Compound	Space group	measured	Method	Formation energy [eV/atom]
Ta2O5	Cm	Ta2O5 (β, orthorhombic): formation enthalpy -2047.3 kJ/mol	r²SCAN	-3.05
cubic PtMg	P213, No. 198	formation enthalpy -157 kJ/mol (give or take 0.022, at 298 K, by solution calorimetry)	r²SCAN	-0.75
La2ScZrN4	P2/m	-	r²SCAN	-1.73
triclinic RhCu8La7O16	P-1, No. 2	-	r²SCAN	-2.25
monoclinic TiSi5O12	C2, No. 5	-	r²SCAN	-3.03
tetragonal TiScN2	P4/nmm, No. 129	-	r²SCAN	-2.04
CaBi2O4	C2/m	-	r²SCAN+rVV10	-1.90
β-Mo2N	-	formation enthalpy -81.9 kJ/mol (at 298 K, by combustion calorimetry)	GGA-PBEsol	-0.41
SrGa2S4	Fddd	-	r²SCAN+rVV10	-1.39
tetragonal SeO2	P42/mbc, No. 135	formation enthalpy -56.33 kcal/mol (298 K)	r²SCAN+rVV10	-0.75
trigonal ZrNa2Se2	P-3m1, No. 164	-	r²SCAN+rVV10	-1.20
ramsdellite-type TiO2	-	TiO2 (phase not stated): formation enthalpy -224.6 kcal/mol	r²SCAN	-3.27
monoclinic Mg3TeO6	C2/c, No. 15	-	r²SCAN	-2.31
MgWO4·H2O	P-1	-	r²SCAN	-2.10
monoclinic TiDy10Si9O34	Cm, No. 8	-	r²SCAN	-3.48
trigonal Hf2MgLiB6	P-3m1, No. 164	-	r²SCAN	-0.70